At the DFT (LDA) level, Fe2Ir3 (space group C2/m) (spins 120° spiral) shows a near-Fermi-level density of states (DOS, window half-width ≈ 0.4 eV) of 1.119 states/eV per atom, a maximum spin magnetic moment on a single atom of 1.844 Bohr magnetons and an energy referenced to the calculation started from parallel spins of -51.55 meV per Fe atom.

According to DFT-PBEsol, CoPd₅ (space group #187) (+1.6% biaxial strain in the (0001) plane, other dimensions held) has a mean distance to the closest neighbouring atom of 2.662 Å, a minimum first-shell distance around Co of 2.567 Å and a distance from cobalt to the furthest atom in its first coordination sphere of 2.756 Å.

At the DFT-PBEsol level, RbKP6 (space group I422) (remark: doubtful) shows an electron effective mass of 0.68 m₀.

At the rVV10 level, C₂HCl₅ (space group #62) (at 0.5 GPa) shows a hole effective mass m_h* harmonically averaged over directions of 2.837 m₀.

At the r2SCAN+rVV10 level, Ta₆W₅Mo (space group #71) shows a ΔE_f of -0.12 eV per atom.

According to MGGAC, ScFeO₃ (space group #99) has a maximum spin magnetic moment on a single atom of 4.025 Bohr magnetons. Experiment gives ScFeO3 (R3c) an ordered moment of 3.71 μB (for Fe, roughly, at 5 K).

According to r2SCAN0, MgHg3Te4 (space group P-43m) has a calculated minimum direct band gap of 1.518 eV.

According to HSEsol, BaAg₂Si (space group #194) has a calculated band gap of 0.00 eV.

According to MACE-MPA-0 (machine-learned potential), MnGe2O5 (space group P-1) (remark: not the ground state) has a bulk elastic modulus of 122 GPa.

At the GAM level, CeCo₃B₂ (space group #191) (+3% biaxial strain in the (0001) plane, other dimensions held) shows a near-Fermi-level density of states (DOS, window half-width ≈ 0.2 eV) of 0.884 states/eV per atom, an E_strained − E_unstrained of 26.94 meV/atom and a mean in-plane stress (negative in compression) of 12.63 GPa.

At the SCAN level, gaspéite (NiCO₃) (+1% uniaxial strain along [1-100]) (remark: not the ground state) shows a net magnetic moment μ of 0.40 μ_B/atom.

According to MACE-MPA-0 (machine-learned potential), SrLi2O2 (space group I41/amd) has an average volume per atom of 14.1 Å^3/atom.

At the DFT-PBEsol level, V₃NbMn₄ (space group #47) shows a calculated band gap of 0.00 eV.

According to DFT-HSE06, VMn₄Mo₅ (space group #123) has a near-Fermi-level density of states (DOS, window half-width ≈ 0.2 eV) of 0.622 states/eV per atom.

At the DFT-PBEsol level, Hf₂Ga₃Si (space group #70) shows a near-Fermi-level density of states (DOS, window half-width ≈ 0.4 eV) of 0.657 states/eV per atom.

At the rVV10 level, CH₆F₆N₃As (space group #166) (at 6 GPa) (remark: without LO-TO splitting) shows an ω_max(Γ) of 3607 cm⁻¹.

At the EV93 level, CuBeSe2 (space group I-42d) (+0.5% uniaxial strain along [110]) shows a near-Fermi-level density of states (DOS, window half-width ≈ 0.2 eV) of 0.701 states/eV per atom.

According to DFT (LDA), LiHfIrGe (space group #216) has a calculated minimum direct band gap of 1.776 eV.

At the SevenNet-0 (machine-learned potential) level, Ni2HgGa (space group P42/mmc) shows a ΔE_f of -0.08 eV per atom.

At the DFT-r2SCAN level, Ba₅Bi₄ (space group #64) (at 0.5 GPa) shows an average volume per atom of 42.8 Å^3/atom.

According to DFT-HSE06, TaPtNi₂ (space group #123) has a bulk elastic modulus of 255 GPa.

At the DFT-PBEsol level, Cs2KHSe2O8 (space group C2/m) shows a ΔE_f of -1.34 eV per atom.

According to DFT-PBEsol, Ru₂NiCu₅ (space group #12) has a mean distance between the ruthenium site and the 14 closest atoms of 2.666 Å.

According to OFR2, Pb₂RuTaO₆ (space group #123) (+2% biaxial strain in the (110) plane, other dimensions held) has a near-Fermi-level density of states (DOS, window half-width ≈ 0.2 eV) of 0.249 states/eV per atom, a spin polarization P close to the Fermi level of -75.74 % and a maximum spin magnetic moment on a single atom of 0.761 Bohr magnetons.

At the DFT-HSE06 level, Sc₄IrCu₃ (space group #123) shows a calculated band gap of 0.00 eV.

At the DFT-PBEsol level, Rh₈CuNi (space group #123) (at 4 GPa) shows a calculated band gap of 0.00 eV.

According to DFT-PBEsol, Hf₃Mn₂Pd (space group #123) (-1% biaxial strain in the (110) plane) has an average volume per atom of 15.9 Å^3/atom.

According to DFT-PBEsol, Cs2NaLaF6 (space group I4/m) has a calculated band gap of 6.65 eV.

According to DFT-r2SCAN, perovskite FeTiO3 (space group Pnma) (remark: not the ground state) has a density of 5.016 g/cc, a mean distance to the closest neighbouring atom of 1.973 Å, an a of 5.199 Å, a b of 7.457 Å, a unit-cell edge length c of 5.183 Å and a mean distance between the iron site and the 8 closest atoms of 2.345 Å. Measurements on FeTiO3 (ilmenite, R-3) find a density of 4.72 g/cm³ (from specific gravity).

According to rMS-RPBEl, Ag₅Ge (space group #38) (on the lattice of Ag5Si) has a near-Fermi-level density of states (DOS, window half-width ≈ 0.2 eV) of 0.310 states/eV per atom.

According to rVV10+SOC, La₂IrGe (space group #11) has a near-Fermi-level density of states (DOS, window half-width ≈ 0.2 eV) of 0.871 states/eV per atom.

At the TASK level, Fe₂Pd₃Ni₃ (space group #6) (+1.5% biaxial strain in the (001) plane, other dimensions held) shows a calculated band gap of 0.00 eV.